First-principles data

[PET-OMAD-S (machine-learned potential)] wurtzite indium monoantimonide: V/N = 34.6 A^3/atom; vs experiment: InSb (F-43m): volume 33.85 Å³/atom (diffraction)
[PET-MAD-S 1.6 (machine-learned potential)] Ga5P3As2 in No. 160: V/N = 21.2 A^3/atom
[GFN1-xTB (tight binding)] GeSi2N4 in Cc, -2% biaxial strain in the (001) plane: V/N = 10.6 A^3/atom
[PBE+D3(BJ)] HfSnSe4 in No. 164, under biaxial strain of +0.8% in the (0001) plane: V/N = 25.3 A^3/atom
[DFT (PBEsol)] In2AlN3 in Imm2, -1.2% uniaxial strain along [001]: V/N = 13.6 A^3/atom
[PET-MAD-S 1.6 (machine-learned potential)] Ti5HfCN5 in No. 8, -0.5% [100] uniaxial strain: V/N = 10.0 A^3/atom
[PET-OMat-S (machine-learned potential)] GaAlAsSb in No. 156: V/N = 26.7 A^3/atom
[PBE+D3(BJ)] HfTiS4 in P-3m1, +2.4% uniaxial strain along [0001]: V/N = 20.3 A^3/atom
[rSCAN] Ag2Ni3Sn2 in No. 12, -0.75% [010] uniaxial strain: V/N = 17.0 A^3/atom
[vdW-DF-cx] ZrMoN2 in P-6m2, +0.5% biaxial strain in the (0001) plane: V/N = 12.8 A^3/atom
[MACE-MPA-0 (machine-learned potential)] KCoF3 in P4/mmm, at 4.5 GPa: V/N = 13.3 A^3/atom; vs experiment: KCoF3 (Pm-3m) at ambient pressure: volume 13.49 Å³/atom (diffraction)
[DFT (PBEsol)] HfNb5N6 in No. 187, -1.2% [11-20] uniaxial strain: V/N = 10.5 A^3/atom
[PET-OMat-S (machine-learned potential)] HfZrSi2O8 in No. 119, under biaxial strain of -1% in the (110) plane: V/N = 11.0 A^3/atom
[rVV10] GeBiSb3S7 in No. 156, P = 2 GPa: V/N = 23.8 A^3/atom
[optB88-vdW] NaCl-type gallium monotelluride: V/N = 26.9 A^3/atom; vs experiment: GaTe (C2/m): volume 29.94 Å³/atom (diffraction)
[SevenNet-l3i5 (machine-learned potential)] HgGaO2 in No. 65: V/N = 18.5 A^3/atom